PET-OMAD-S (machine-learned potential) run on AuAg2In in I4/mmm (remark: without LO-TO splitting) finished: highest optical phonon frequency at Γ = 153 cm^-1
MACE-MPA-0+D3(BJ) (machine-learned potential) run on ScAl3GeO8 in Cm finished: bulk modulus B0 = 165 GPa
hybrid DFT (HSE06) run on herzenbergite (SnS), under biaxial strain of -2.4% in the (010) plane finished: computed bandgap = 1.35 eV [experimental value: unstrained SnS (Pnma): band gap = 1.01 eV (powder, diffuse reflectance spectroscopy)]
MS1 run on Cs2 Pd1 S2 in Immm finished: cell volume per atom = 30.1 Å3/atom
SOGGA run on Ni8Sn in I4/mmm finished: cell volume per atom = 11.2 Å3/atom
rev-vdW-DF2 run on Ca3 S8 Si1 Sr3 in R-3m finished: cell volume per atom = 25.6 Å3/atom
DFT (r2SCAN) run on Ag10 In1 Sn1 in C2/m, under biaxial strain of +3% in the (001) plane, other dimensions fixed finished: nearest-neighbor distance averaged over all atoms = 2.942 Å, shortest center-to-vertex distance in the Sn coordination polyhedron = 2.987 Å, longest Sn bond length in the first coordination shell = 3.091 Å
rev-vdW-DF2 run on P2S in P21/m (remark: without LO-TO splitting) finished: highest optical phonon frequency at Γ = 474 cm^-1
WC run on Sr4SeTe3 in Cmmm finished: computed bandgap = 1.91 eV
DFT-PBEsol run on Al2 Ga1 W1 in I4/mmm (remark: doubtful: the cell is unstable against strain in DFT) finished: C11 = 171.4 GPa, C12 = 203.1 GPa, C13 = 93.26 GPa, C33 = 284.6 GPa, C44 = 86.24 GPa
hybrid DFT (HSE06) run on In3Al2AsSb4 in R3m, at 1 GPa finished: computed direct band gap = 0.363 eV
hybrid DFT (HSE06) run on zinc-blende InP, [110], [001] shear strain component = +2.4% finished: computed bandgap = 1.31 eV [experimental value: unstrained InP (zincblende, F-43m): band gap = 1.29 eV (300 K)]